At the PET-OMat-S (machine-learned potential) level, Y₂Sc₂GaN₅ (Cm, monoclinic) (remark: without LO-TO splitting) shows a highest zone-center phonon frequency of 571 cm⁻¹.

According to MACE-MPA-0 (machine-learned potential), TiNbMoSi₆ (P2, monoclinic) (remark: without LO-TO splitting) has a highest zone-center phonon frequency of 409 cm⁻¹.

According to PET-OMAD-S (machine-learned potential), LiAu₂Sb₂ (I4/mmm, tetragonal) (remark: without LO-TO splitting) has a highest zone-center phonon frequency of 181 cm⁻¹.

In experiments on unstrained SnO2 (rutile, P42/mnm), the highest zone-centre phonon is 779.2 cm⁻¹ (powder, Raman). At the DFT-LDA level, tetragonal rutile SnO₂ (under biaxial strain of +1.5% in the (110) plane, other dimensions fixed) (remark: without LO-TO splitting) shows a highest zone-center phonon frequency of 714 cm⁻¹.

According to GGA-PBEsol, InTlTe (Pnma) (remark: without LO-TO splitting) has a highest zone-center phonon frequency of 96 cm⁻¹.

When Li4NH (I41/a) is measured, the highest zone-centre phonon is 775 cm⁻¹ (powder, Raman spectroscopy). According to GGA-PBE, Li₄NH (I4₁/a, tetragonal) (remark: without LO-TO splitting) has a highest zone-center phonon frequency of 891 cm⁻¹.

In the lab, In3SbP2 (alloy, F-43m) shows a highest zone-centre phonon of 295 cm⁻¹ (film, room-temperature Raman scattering). According to GGA-PBE, In₃SbP₂ (I-4m2, tetragonal) (under biaxial strain of -1.5% in the (110) plane, other dimensions fixed) (remark: without LO-TO splitting) has a highest zone-center phonon frequency of 295 cm⁻¹.

According to GGA-PBEsol, Na₃InF₆ (Fm-3m, cubic) (external pressure of 20 GPa) (remark: without LO-TO splitting) has a highest zone-center phonon frequency of 742 cm⁻¹.

At the GGA-PBEsol level, ZrPtSi (Pnma, orthorhombic) (ε_biax = +3% in the (001) plane) (remark: without LO-TO splitting) shows a highest zone-center phonon frequency of 373 cm⁻¹.

At the EAM (force field) level, L10 NiFe (uniaxially strained by +1.6% along [001], zero transverse strain) (remark: without LO-TO splitting) shows a highest zone-center phonon frequency of 283 cm⁻¹.

Measurements on unstrained CaCN2 (R-3m) find a highest zone-centre phonon of 2031 cm⁻¹ (powder, IR absorption). According to GGA-PBE, CaCN2 (R-3m) (-1.2% uniaxial strain along [11-20]) (remark: without LO-TO splitting) has a highest zone-center phonon frequency of 2053 cm⁻¹.

According to GGA-PBEsol, Rb2TeI6 (Fm-3m) (remark: without LO-TO splitting) has a highest zone-center phonon frequency of 172 cm⁻¹.

At the MACE-MPA-0 (machine-learned potential) level, Y2ScGaO6 (R3) (remark: without LO-TO splitting) shows a highest zone-center phonon frequency of 586 cm⁻¹.

In the lab, Ge0.3Si0.7 (alloy, Fd-3m) shows a highest zone-centre phonon of 499 cm⁻¹ (film, Raman). At the Tersoff (force field) level, ordered Ge₀.₃Si₀.₇ (R3m, rhombohedral) (remark: without LO-TO splitting) shows a highest zone-center phonon frequency of 515 cm⁻¹.

According to optB86b-vdW, TiSi (Cmmm, orthorhombic) (under biaxial strain of +1% in the (010) plane, other dimensions fixed) (remark: without LO-TO splitting) has a highest zone-center phonon frequency of 343 cm⁻¹.

Measurements on unstrained SiC (3C (zinc blende), F-43m) find a highest zone-centre phonon of 797.5 cm⁻¹ (292 K, FTIR reflectance). According to PBE+D3, 3C-SiC (F-43m, cubic) (under biaxial strain of -3% in the (001) plane, other dimensions fixed) (remark: without LO-TO splitting) has a highest zone-center phonon frequency of 845 cm⁻¹.

Measurements on unstrained LiNbO3 (R-3) find a highest zone-centre phonon of 738 cm⁻¹ (powder, Raman scattering). According to PET-MAD-S 1.6 (machine-learned potential), ferroelectric LiNbO₃ (ε_biax = +1.5% in the (0001) plane) (remark: without LO-TO splitting) has a highest zone-center phonon frequency of 855 cm⁻¹.

According to GGA-PBEsol, rock salt LaSe (Fm-3m, cubic) (external pressure of 6 GPa) (remark: without LO-TO splitting) has a highest zone-center phonon frequency of 211 cm⁻¹.

At the rigid-ion Morse (force field) level, MgZnO2 (P-4m2) (-1.2% biaxial strain in the (100) plane) (remark: without LO-TO splitting) shows a highest zone-center phonon frequency of 614 cm⁻¹.

According to PET-OMat-S (machine-learned potential), HfZrN2 (P-6m2) (remark: without LO-TO splitting) has a highest zone-center phonon frequency of 625 cm⁻¹.

According to SevenNet-l3i5 (machine-learned potential), YLu₂AlN₄ (R3m, rhombohedral) (remark: without LO-TO splitting) has a highest zone-center phonon frequency of 636 cm⁻¹.

At the SevenNet-l3i5 (machine-learned potential) level, ordered SnZr₀.₅Ti₀.₅O₃ (P4mm, tetragonal) (remark: without LO-TO splitting) shows a highest zone-center phonon frequency of 780 cm⁻¹.

Experiment gives In0.5Ga0.5P (alloy, F-43m) a highest zone-centre phonon of 372 cm⁻¹ (infrared transmission). At the GGA-PBEsol level, ordered In₀.₅Ga₀.₅P (P3m1, trigonal) (remark: without LO-TO splitting) shows a highest zone-center phonon frequency of 352 cm⁻¹.

Experimentally, unstrained TiO2 (anatase, I41/amd) has a highest zone-centre phonon of 639 cm⁻¹ (powder, Raman). At the GFN1-xTB (tight binding) level, anatase TiO₂ (I4₁/amd, tetragonal) (ε_biax = -2% in the (100) plane) (remark: without LO-TO splitting) shows a highest zone-center phonon frequency of 564 cm⁻¹.

According to PET-OMat-S (machine-learned potential), Mg₅Co₉As₇ (P-6, hexagonal) (remark: without LO-TO splitting) has a highest zone-center phonon frequency of 315 cm⁻¹.

Experimentally, InAs (P63mc) has a highest zone-centre phonon of 217.2 cm⁻¹ (nanostructure, 78 K, Raman scattering). At the PET-OMAD-S (machine-learned potential) level, wurtzite InAs (P63mc) (remark: without LO-TO splitting) shows a highest zone-center phonon frequency of 209 cm⁻¹.

At the GGA-PBE level, ordered SrZr₀.₅Ti₀.₅O₃ (I4/m, tetragonal) (remark: without LO-TO splitting) shows a highest zone-center phonon frequency of 782 cm⁻¹.

In the lab, Si0.5Ge0.5 (diamond-type random alloy, Fd-3m) shows a highest zone-centre phonon of 490 cm⁻¹ (film, 300 K, Raman scattering). At the GGA-PBEsol level, ordered Si₀.₅Ge₀.₅ (P3m1, trigonal) (remark: without LO-TO splitting) shows a highest zone-center phonon frequency of 478 cm⁻¹.

At the GGA-PBEsol level, InAlSb2 (P3m1) (+3.6% shear strain between [11-20] and [0001]) (remark: without LO-TO splitting) shows a highest zone-center phonon frequency of 304 cm⁻¹.

At the GGA-PBEsol level, Na₂As₂SnS₆ (P-3, trigonal) (remark: without LO-TO splitting) shows a highest zone-center phonon frequency of 375 cm⁻¹.

At the GGA-PBEsol level, MgLi₂ (Fd-3m, cubic) (ε_biax = +2% in the (001) plane) (remark: without LO-TO splitting) shows a highest zone-center phonon frequency of 484 cm⁻¹.

When SrTiO3 (cubic perovskite, Pm-3m) is measured, the highest zone-centre phonon is 546 cm⁻¹ (earlier experimental reports). According to GGA-PBE, SrTiO3 (P4mm) (remark: without LO-TO splitting) has a highest zone-center phonon frequency of 544 cm⁻¹.